First-principles data

Crystal & Space group & System & expt. & Method & Remark & Result \\
\hline
WZrO4 & Imm2 & on the lattice of WMoO4 & - & PBEsol+U & - & near-Fermi-level density of states (DOS, window half-width ≈ 0.2 eV) 0.267 states/eV per atom \\
RuSc$_{2}$Mg & #123 & - & - & DFT-PBEsol & without LO-TO splitting & top zone-centre optical mode 286 cm-1 \\
Mo$_{3}$Ta$_{2}$Ti & #35 & - & - & WC & - & calculated bandgap 0.00 eV \\
In3Ir2Ag & P4/mmm & - & - & MS-PBEl & - & volume per atom 17.8 Å³/atom \\
Mg2Si & Fm-3m & -1.5% biaxial strain in the (110) plane & unstrained Mg2Si (Fm-3m): volume 21.34 Å³/atom (diffraction) & DFT-HSE06 & - & volume per atom 20.7 Å³/atom \\
SnSi7 & I-42m & -3% biaxial strain in the (001) plane, other dimensions held & - & HSE03 & - & calculated bandgap 0.58 eV \\
GeBr$_{4}$ & #121 & - & - & rev-vdW-DF2 & without LO-TO splitting & top zone-centre optical mode 300 cm-1 \\
SnSi$_{2}$Ge$_{3}$ & #156 & - & - & DFT-PBEsol & - & lowest zone-center optical phonon frequency (negative if imaginary) 46.85 cm-1 \\
ordered InP$_{0.2}$Sb$_{0.8}$ & #160 & ε$_{biax}$ = +1.5% in the (0001) plane & - & DFT-HSE06 & - & calculated bandgap 0.00 eV \\
Zn$_{3}$Cd$_{2}$NiO$_{6}$ & #146 & - & - & DFT-PBEsol & - & volume per atom 12.9 Å³/atom \\
InGa4AlNSb5 & Cm & - & - & PET-OMat-S (machine-learned potential) & - & volume per atom 27.3 Å³/atom \\
BaS$_{2}$ & #140 & - & BaS2 (C2/c): band gap 2.72 eV (nanostructure, diffuse reflectance) & DFT-HSE06 & - & calculated bandgap 2.33 eV \\
SnIn2Se4 & R-3m & - & - & DFT (LDA) & - & volume per atom 24.6 Å³/atom \\
CaSF$_{6}$ & #5 & - & - & HISS+SOC & - & calculated bandgap 7.66 eV \\
ordered VSi$_{0.5}$Ge$_{0.5}$ & #4 & - & - & DFT-PBEsol & - & volume per atom 13.4 Å³/atom \\
BAl$_{3}$PSb$_{3}$ & #160 & - & - & DFT-PBEsol & - & lowest zone-center optical phonon frequency (negative if imaginary) 38.35 cm-1 \\